First-principles data

r²SCAN+rVV10 gives a LaRhSi(110) slab (P2_13, #198) a workfunction of 2.73 eV. In the lab, IrTe2 (C2/m) shows a band gap of 0 eV (a metal, no gap). r²SCAN gives IrTe2 (P-1, #2) a calculated bandgap of 0.00 eV. r²SCAN gives Dy4Te3S4 (C2/m) an E_f of -1.99 eV/atom. r²SCAN predicts that Cl2Zr (R-3m, #166) has an optical dielectric constant calculated with r2SCAN of 8.97. HSE06 predicts that K2NiF4-type Ba2O4Zr has a calculated minimum direct energy gap of 4.79 eV. r²SCAN predicts that an Al3CuRu2(001) slab (P4/mmm, #123) has a r2SCAN energy change on adsorption of H2 without dissociation of -0.17 eV. r²SCAN predicts that HNZn (P2_13, #198) has a V/N of 11.6 Å³ per atom. VASP (PBEsol) predicts that Nb-doped WS2 (10^20.6 cm⁻³) grown at 1100 °C with an anion share of 0.8 has a log₁₀ of the free-hole density nh in cm⁻³ of 20.60, an acceptor transition level relative to the VBM of 0.110 eV and a chemical potential excess over saturation of -0.258 eV. r²SCAN, with faces that PET-OMat relaxed and DFT didn't gives double perovskite Ba2ScTaO6 (Fm-3m) an energy of formation for a particle size of 5 nm, from surface slabs optimised solely by an ML potential of -3.384 eV/atom. As measured, CaNa2O12P4 (P4/nbm) has a volume of 11.83 Å³/atom (diffraction). r²SCAN gives CaNa2O12P4 (P4/nbm, #125) a V/N of 12.1 Å³ per atom. r²SCAN gives the (10-11) surface of Rb2Pd3Sb (R-3m) a γ_surf of 0.30 J m-2. HSE06 gives AsFeNb (Pnma, #62) a calculated bandgap of 0.00 eV. HSE06, with the vacuum from r²SCAN+rVV10 predicts that a CuGaI4(100) slab (I-4, #82) has a HSE06 ionisation potential (IP) of 6.45 eV and an E_vac − E_CBM (HSE06, most stable face) of 3.72 eV. r²SCAN gives an In6Rh3Sn(11-20) slab (R-3m, #166) a γ_surf of 0.96 J m-2. a learned potential, on a structure that the potential relaxed and DFT didn't gives LaLu2Al4 (Immm) an equilibrium volume V0 from ML force field relaxation only (no DFT relaxation) of 23.01 Å³ per atom, a formation energy from a machine-learning potential on its own relaxed structure without DFT relaxation of -0.447 eV/atom and a MLIP energy above competing phases (MLIP-relaxed structure, no DFT relaxation) of 31 meV per atom. r²SCAN predicts that Al5Ir9Pt4Zr2 (P4/mmm, #123) has an E_f of -0.84 eV/atom.